formula, space group, system, functional, remark, magnetic moment [μB per atom], measured
tetragonal Cs2RuF2Br4, #139, -, optB88-vdW, -, 0.22, -
tetragonal ErPd2Si2, #139, -, PBEsol, -, 0.50, "saturation moment per atom = 1.52 μB (single crystal, in a saturating field, along c, 1.8 K, vibrating-sample magnetometry at 120 kOe along the easy c axis)"
(10-10) hexagonal Fe3Al2Si surface, #194, film 4.1 angstroms in thickness, HISS, -, 1.33, -
(001) orthorhombic Ti6TaCo5 surface, #71, film 12.6 angstroms in thickness, PBEsol, -, 0.00, -
tetragonal ScCoNiGe2, #119, -, PBEsol, -, 0.17, -
BaMoF6, -, "(11-20) film, about 11 Å thick (on the ordered crystal's own axes), with H for the outermost F", HSE06, -, 0.25, -
trigonal Ba3ScTi2O9, #164, -, HSE06, doubtful: the cell isn't fully relaxed, 0.07, -
cubic CmAs, #225, -, LDA, -, 3.45, -
(111) cubic Rb2RuI6 surface, #225, film 6.4 angstroms in thickness, PBEsol, -, 0.22, -
triclinic VO2 (vanadium dioxide), #2, "(100) slab, film 13.8 angstroms in thickness", r2SCAN, -, 0.33, -
(100) monoclinic Ni5Ge surface, #12, film 3.7 angstroms in thickness, HSE06, "doubtful: the run may have ended in a false, metastable or unconverged electronic or spin state", 0.66, -
Cd2CuP2O8, P-1, -, HISS, -, 0.08, -
(100) tetragonal YMnSiN surface, #129, film 7.2 angstroms in thickness, LDA, -, 0.45, -
orthorhombic Ti6Co5Cu, #71, -, r2SCAN, -, 0.30, -
(110) tetragonal Co2Pd2Ni surface, #107, film 5.5 angstroms in thickness, HSEsol, -, 1.12, -
(11-20) rhombohedral MnHgSe2 surface, #166, film 8.4 angstroms in thickness, r2SCAN, -, 0.75, -
(11-20) rhombohedral FeCo4Ni3 surface, #160, film 4.9 angstroms in thickness, r2SCAN, -, 1.65, -
MgMnBi2S4Br2, C2/m, "(010) surface, 7.8 Å film", PBEsol, not the ground state, 0.50, -
Pd8Te, -, "(110) surface slab, ≈12 Å thick, Pd → Ni substitution at the outermost Pd sites", PBEsol, -, 0.13, -
orthorhombic Cr2O3 (chromium(III) oxide), #71, "(010) slab, film 5.8 angstroms in thickness", PBEsol+SOC, not the ground state, 1.20, -
(11-20) hexagonal NaFeH3 surface, #194, film 5.0 angstroms in thickness, r2SCAN, -, 0.38, -
cubic Cs2CrF6, #225, -, HSE06, -, 0.22, -
orthorhombic WNiIrCo, #40, -, HSE06, -, 0.49, -
(010) monoclinic W2Mo2Co surface, #8, film 4.7 angstroms in thickness, r2SCAN, -, 0.37, -